Crystal; Space group; Case; Functional; Volume [Å³ per atom]; lab value
InSc3; Pm-3m; -; vdW-DF2; 24.0; InSc3 (P63/mmc): volume = 23.13 Å³/atom (diffraction)
Cu2HfP2; P-3m1; -1% biaxial strain in the (0001) plane; r²SCAN; 15.0; -